Simulation summary

Within DD-r2SCANH with spin-orbit coupling, orthorhombic strontium lutetium oxide (SrLu₂O₄) in Cmcm is found to have a theoretical band gap of 5.82 eV.
Within DD-r2SCANH with spin-orbit coupling, tetragonal ordered In₀.₇₅Ga₀.₂₅P in I4̄2m is found to have a theoretical band gap of 1.78 eV. Experimentally, In0.75Ga0.25P (P63mc) has a band gap of 1.6 eV (nanostructure, 10 K, photoluminescence assigned to band-to-band emission).
Within PBE0, tetragonal YAgF₄ in P4/mmm is found to have a theoretical band gap of 5.55 eV.
tetragonal BaSr₃Ti₄O₁₂ in P4/mmm was studied in G0W0 with spin-orbit coupling, where its theoretical band gap equals 3.56 eV. In experiments on Ba0.25Sr0.75TiO3 (alloy, Pm-3m), the band gap is 3.4 eV (film, UV-vis spectrophotometry).
tetragonal NaGaSnS₄ in I4̄ was studied in HSE06 hybrid DFT, where its theoretical band gap equals 3.50 eV.
Within r2SCAN meta-GGA, monoclinic CsTaSBr₄ in C2 is found to have a theoretical band gap of 2.53 eV.
Within HSE06+D3, orthorhombic stannic selenide (SnSe₂) in Fdd2 is found to have a theoretical band gap of 2.44 eV. Experiment gives SnSe2 (P-3m1) a band gap of 1.0 eV (n-type).
Within r2SCANh, Sr2YNbO6 in P21/c is found to have a theoretical band gap of 4.72 eV. Experiment gives it a band gap of 3.9 eV (powder, diffuse reflectance).
Cu2GaAlSe4 in I-4 was studied in r2SCAN meta-GGA, where its theoretical band gap equals 0.97 eV. Measurements on CuAl0.5Ga0.5Se2 (alloy) find a band gap of 2.21 eV (single crystal, 10 K, from A exciton series, wavelength-modulated reflectivity).
Within HSE06 hybrid DFT, orthorhombic YAsTe in Pnma is found to have a theoretical band gap of 0.57 eV.
Within r2SCANh, SrNb6O16 in Cm is found to have a theoretical band gap of 3.49 eV.
Sc3ZrCu2 in Fd-3m was studied in r2SCAN+rVV10, where its theoretical band gap equals 0.00 eV.